| formula | symmetry | case | experiment | method | remark | result |
|---|---|---|---|---|---|---|
| Mo3S5Te | Cm | - | - | rev-vdW-DF2 | - | energy of formation -0.90 eV/atom |
| Pt8Mo2WCr | I4/mmm | - | - | TPSS | - | net moment 0.08 μB/atom |
| Ca3S2Te | P-3m1 | - | - | r2SCAN meta-GGA | - | mean electron mass 0.41 m_e |
| AlCuZnHf | F-43m | - | - | HISS | - | lowest optical phonon at the zone centre (negative if imaginary) 140.5 cm⁻¹ |
| Zn4Cd2Se4STe | P1 | - | - | DFT (PBEsol) | - | bulk modulus 59 GPa |
| Zn2Sc3Sr | P4/mmm | - | - | DFT (PBEsol) | - | volume 23.1 Å³/atom |
| La4SeS3Po2 | Cm | - | - | DFT (PBEsol) | - | hole mass (harmonic mean over directions) 0.453 m_e; shear modulus (Hill average) 22.18 GPa; Young's modulus (Hill average) 58.62 GPa; highest zone-centre vibration of the computed cell 260.2 cm⁻¹; energy of mixing from La2S2Po and La2Se2Po in the P-3m1 structure 5.996 meV/atom; Poisson's ratio (Hill average) 0.321 |
| Ga2In3P3As2 | Imm2 | ε_biax = -1% in the (001) plane | - | DFT (PBEsol) | - | computed band gap 0.36 eV |
| β-SnTe | - | ε_biax = +1% in the (111) plane | unstrained SnTe (Fm-3m): volume 31.55 Å³/atom (diffraction) | DFT-LDA | - | volume 30.8 Å³/atom |
| TiIn3Sc3Se8 | R-3m | - | - | r2SCAN meta-GGA | - | lowest optical phonon at the zone centre (negative if imaginary) 29.39 cm⁻¹ |
| Mn3Sr2As2O2 | I-4m2 | - | Mn3Sr2As2O2 (I4/mmm): ordered moment 3.5 μB (for Mn, 4 K, neutron powder diffraction) | r2SCAN meta-GGA | - | density of states within about 0.2 eV of the Fermi level 0.270 states/eV per atom; spin polarisation near the Fermi level -14.87 %; largest spin moment on one atom 4.054 μB |
| Zn2Zr7HfMg2 | I4mm | - | - | r2SCAN meta-GGA | - | density of states within about 0.4 eV of the Fermi level 0.803 states/eV per atom; shear modulus (Hill average) 40.41 GPa; Young's modulus (Hill average) 104.0 GPa; highest zone-centre vibration of the computed cell 233.3 cm⁻¹; energy of mixing from MgZr4Zn and MgHf4Zn in the P4/mmm structure -3.196 meV/atom; Poisson's ratio (Hill average) 0.286 |
| Pt2Sc2Mg | Immm | - | - | r2SCAN meta-GGA | - | density of states within about 0.2 eV of the Fermi level 0.697 states/eV per atom; Drude plasma energy (mean over directions) 4.306 eV; resistivity times mean free path, ρλ (mean over directions) 12.24 10⁻¹⁶ Ω m² |
| In2Zn2CdO6 | R3m | - | - | r²SCAN+D3(BJ)-ATM | - | volume 13.4 Å³/atom |
| GaAlIn2Se4 | C2 | - | - | DFT (PBEsol) | - | energy of formation -0.56 eV/atom |
| Cd4ZnSSe4 | Imm2 | shear strain of +1.5% between the [100] and [010] directions | - | DFT (PBEsol) | - | energy relative to the unstrained cell 0.194 meV/atom; shear stress 0.159 GPa |
| Nb2W2CN3 | Amm2 | - | - | MACE-MPA-0 (machine-learned potential) | - | shear modulus (Hill average) 109.6 GPa; Young's modulus (Hill average) 292.8 GPa; Poisson's ratio (Hill average) 0.336; longitudinal speed of sound in a polycrystal 6.076 km/s; transverse speed of sound in a polycrystal 3.022 km/s; elastic Debye temperature 460.9 K |
| InMnAgTe3 | P1 | - | - | HSE06 hybrid DFT | - | volume 33.7 Å³/atom |
| Nb5TaAs2P4 | Imm2 | ε_biax = -3% in the (001) plane | - | r2SCAN meta-GGA | - | volume 16.0 Å³/atom |
| RaLi2SiS4 | I-42m | - | - | r2SCAN meta-GGA | - | volume 23.0 Å³/atom |
| Ge7C | Pm | - | - | DFT (PBEsol) | - | volume 19.7 Å³/atom |
| Ru2CaGeAs | I4mm | - | - | HSEsol | - | computed band gap 0.00 eV |
| TiW2Ta | C2/m | - | - | HISS | - | computed band gap 0.00 eV |
| AlInCu2Se4 | I-4 | ε_biax = +1.5% in the (001) plane, all other strains zero | - | HSE06 hybrid DFT | - | computed band gap 1.40 eV |
| YLiTe2 | P-3m1 | - | - | DFT (PBEsol) | - | volume 27.2 Å³/atom |
| ZrTi2SSe5 | Cm | - | - | HSE06+D3(BJ) | - | volume 21.2 Å³/atom |
| PtPd3S8 | P-3m1 | - | - | r²SCAN+rVV10 | doubtful: it includes the strain energy of another functional's geometry | energy of formation -0.37 eV/atom |
| Ga2Zn2Pt2Al | R-3m | - | - | HSE06 hybrid DFT | doubtful: it includes the strain energy of another functional's geometry | energy of formation -0.53 eV/atom |
| Cs2KCl3 | P-3m1 | - | - | DFT (PBEsol) | - | computed band gap 4.89 eV |
| TaZnAl | P4/nmm | on the lattice of TaAuAl | - | r2SCAN meta-GGA | - | density of states within about 0.2 eV of the Fermi level 0.453 states/eV per atom; Drude plasma energy (mean over directions) 5.088 eV; Drude plasma energy (in the basal plane) 5.697 eV; Drude plasma energy (along c) 3.570 eV; resistivity times mean free path, ρλ (mean over directions) 12.36 10⁻¹⁶ Ω m²; resistivity times mean free path, ρλ (in the basal plane) 9.872 10⁻¹⁶ Ω m² |
| TaNbAsN | Pc | - | - | PET-OMAD-S (machine-learned potential) | - | shear modulus (Hill average) 69.99 GPa; Young's modulus (Hill average) 180.0 GPa; Poisson's ratio (Hill average) 0.286; longitudinal speed of sound in a polycrystal 4.968 km/s; transverse speed of sound in a polycrystal 2.720 km/s; elastic Debye temperature 358.9 K |
| GaB4AsP3Sb | P1 | - | - | DFT-LDA | doubtful | mean electron mass 0.31 m_e |